Simulation summary

Within PBEsol+DMFT at 600 K, Cu2Ca3O4Br2 (I4/mmm) (double counting: following, kelvin: 600) is found to have a magnetic ions' share of the states at the poorer edge of that gap of 60 %.
Within rev-vdW-DF2, Au4I3Cl (Cmm2) is found to have a theoretical band gap of 1.00 eV.
Within r2SCAN+rVV10, YTeCl (Pmmn) is found to have a net moment of 0.00 μB/atom.
Within r2SCAN+U, tetragonal perovskite CrKF3 is found to have a density of 3.35 g/cm³ and an energy above competing phases of 36 meV/atom.
MnTl2F6 (F-43m) was studied in PBE+U, where its theoretical band gap equals 1.47 eV.
Zn2CaNaGe2 (P-3m1) was studied in r2SCAN, where its density equals 4.57 g/cm³, its energy above competing phases equals 45 meV/atom and its states at Fermi level equals 0.48 per eV per atom.
Within r2SCAN, FeCo7Cu (R3) is found to have an energy of formation of 0.01 eV/atom.
Within PBE, ZnRh6CrC (F-43m) is found to have a volume of 13.3 Å³/atom.
Co4Sr4O9 (P2/m) was studied in r2SCAN+U, where its energy of formation equals -2.05 eV/atom.
Within r2SCAN, NbKSe3 (Pna21) is found to have a volume of 28.3 Å³/atom.
Li5OI3 (P4/m) was studied in PBE, where its net moment equals 0.00 μB/atom.
Ag2BaAs2 (I4/mmm) was studied in r2SCAN, where its density equals 7.09 g/cm³, its energy above competing phases equals 17 meV/atom, its cohesive energy equals 3.28 eV/atom and its states at Fermi level equals 0.31 per eV per atom.
Within r2SCAN, Fe2Ge (Pbcm) is found to have a net moment of 1.27 μB/atom.
NiMnSc (Imma) was studied in r2SCAN, where its energy of formation equals -0.35 eV/atom.
Within HSE06, CsSrBi (P4/nmm) is found to have a theoretical band gap of 1.40 eV.
K3P (P63/mmc) was studied in DD-r2SCANH, where its excess of the least direct gap over the band gap by DD-r2SCANH equals 0.08 eV.
LiNbN2 (I41md) was studied in r2SCAN+rVV10, where its energy of formation equals -1.16 eV/atom.
CrAgF5 (P2/m) was studied in r2SCAN+U, where its largest atomic moment equals 2.37 μB, its magnetisation equals 0.00 T and its lead of parallel spins over the best other order equals -79 meV per magnetic atom.
UAlBa2O6 (Fm-3m) was studied in r2SCAN, where its energy of formation equals -3.41 eV/atom.
Within a fit to the RPA's screening (on r2SCAN's bands), alpha-GeTe (R3m) is found to have an inverse range of the screening of 1.22 Å⁻¹.
HfCuNaSe3 (Pnma) was studied in HSE06, where its theoretical band gap equals 1.11 eV. In the lab, HfCuNaSe3 (P21/m) shows a band gap of 1.3 eV (powder, diffuse reflectance).
HgMg (P63/mmc) was studied in r2SCAN, where its net moment equals 0.00 μB/atom.
Within HSE06, VMnO4 (I41md) is found to have a volume of 9.4 Å³/atom.
Within r2SCAN, Sn7Ni2K5As6 (P3m1) is found to have a volume of 27.9 Å³/atom.
V2Nb2O7F5 (P1) was studied in r2SCAN+rVV10, where its energy of formation equals -2.94 eV/atom.
AuPdMg (Pnma) was studied in r2SCAN, where its volume equals 16.2 Å³/atom.
BaMg2FeTe4Br (I4/mcm) was studied in PBE, where its net moment equals 0.00 μB/atom.
Ga4Au3IrGd2 (P-4m2) was studied in r2SCAN, where its largest atomic moment equals 7.13 μB, its magnetisation equals 0.00 T, its size of the spin polarisation at Fermi level equals 0.0 % and its lead of parallel spins over the best other order equals -6 meV per magnetic atom.
NiLuLa2O6 (P21/c) was studied in r2SCAN, where its mass that the first step gives off as O2 equals 1.3 %.
Within r2SCAN+U, MnLa2PbO6 (R3) is found to have a volume of 14.4 Å³/atom.
CuMgSr (Pnma) was studied in r2SCAN, where its energy of formation equals -0.04 eV/atom.
RhScSi2 (Pnma) was studied in r2SCAN, where its volume equals 15.1 Å³/atom. Experimentally, it has a volume of 15.06 Å³/atom (diffraction).